Sc2Co3Ge5 (Cmc21), dilute Sb solute; r2SCAN meta-GGA; heat of solution of Sb -0.09 eV; heat of solution of Sb at saturation 0.25 eV; change of volume by one atom of Sb 6.0 Å³
PbTi2O5 (Pmmn, #59); HSE06 hybrid DFT; computed least direct gap 3.98 eV
Zn3Mn9O16 (P-4m2, #115); HSE06 hybrid DFT; formation energy -1.88 eV per atom
Sr5Nb4O15 (P-3c1); HSE06 hybrid DFT; volume 13.3 Å³ per atom; vs experiment: volume 13.30 Å³/atom (293 K, diffraction)
Sr8PbY3Cu8Nb4O32 (Immm, #71); r2SCAN meta-GGA; volume 12.4 Å³ per atom
α-MnMoO4 (C2/m); r2SCAN+U+rVV10; magnetic moment 0.00 μB per atom
AgCd15O8Te8 (C2, #5); r2SCAN meta-GGA; shear modulus 13 GPa; Young's modulus 38 GPa
ScPt2Si (Pnma), face: (1 0 1); r2SCAN meta-GGA; surface energy of the lowest termination of (101) 1.63 J/m²
YZrGe (P4/nmm); r2SCAN+rVV10; formation energy -0.82 eV per atom
Y7Cu16CoO32 (C2, #5); r2SCANh (remark: the magnetic order is undecided); magnetic moment 0.07 μB per atom
Sr2NdTaO6 (P2_1/c, #14); a search for hops corrected in HSE06 (with a learned potential, which alone relaxed some or all structures); migration barrier for O by vacancies in all three directions, by HSE06 1.08 eV
Sm5Ir3 (P4/ncc); r2SCAN meta-GGA; density 11.12 g/cm³; energy above competing phases -31 meV/atom; states at Fermi level 0.66 per eV per atom
CaAgZn (C2/m); r2SCAN meta-GGA; volume 21.8 Å³ per atom
FeCo5 (P-3m1); r2SCAN+rVV10; formation energy -0.06 eV per atom
ZnHfN2 (P3m1, #156), interstitial Au atom (Au_i); the study of a defect (r2SCAN, against HSE06's band edges); defect's formation energy in mid-gap, under the growth that favours it 4.20 eV; interstitial's formation energy in mid-gap, from its element 3.48 eV
CoNiSi4 (P4/mmm), (101) surface, no spin; r2SCAN meta-GGA; work function 5.01 eV
PbHf15O32 (Im-3m, #229); r2SCAN meta-GGA; formation energy -3.59 eV per atom
Rh5AgZn6 (Immm, #71), (101) surface; r2SCAN meta-GGA; surface energy 1.88 J/m²
RaInAlSe4 (P4/nbm, #125); r2SCAN+rVV10 (remark: no self-trapped carrier was found); hole self-trapping energy 0.00 eV
Na2ZrO3 (C2/c), (131) surface; r2SCAN meta-GGA; ionization energy 5.04 eV
rhombohedral BiAlO3 (R3c); the study of doping limits (r2SCAN+rVV10, against HSE06's band edges); n-type doping limit below the conduction-band bottom 1.12 eV; p-type doping limit above the valence-band top 0.82 eV
perovskite LuGaO3 (Pnma), (121) surface; r2SCAN meta-GGA; ionization energy 6.57 eV
Zr2TiN (P6_3/mmc, #194), (10-13) surface; r2SCAN meta-GGA; work function 3.90 eV
4H-Ag (P6_3/mmc, #194), (20-21) surface; r2SCAN meta-GGA; work function 4.31 eV; vs experiment: Ag (Fm-3m): work function 4.52 eV
GdTaO4 (I41/a); r2SCAN, with HSE06's ε∞; static dielectric constant 17.9
Y3Cu11 (Immm, #71), (011) surface; r2SCAN meta-GGA; work function 3.85 eV
V3Ru4Si (R-3m), (0001) surface; r2SCAN meta-GGA; work function 4.94 eV
Sc24CrSe23S24 (P1, #1); r2SCAN meta-GGA; volume 21.2 Å³ per atom
DyRhBi (P-62m, #189), (10-10) surface; r2SCAN meta-GGA; surface energy 1.00 J/m²
HoCo2Ga3 (Cmcm, #63); r2SCAN meta-GGA (remark: 4f moments left out); largest atomic moment 0.83 μB; magnetisation 0.00 T; size of the spin polarisation at Fermi level 0.00 %; lead of parallel spins over the best other order -12 meV per magnetic atom
PdH6C4O4 (P2_1/m, #11), (001) surface; r2SCAN+rVV10; surface energy 0.09 J/m²
Ba3Sr4O7 (R-3m); r2SCAN meta-GGA; magnetic moment 0.00 μB per atom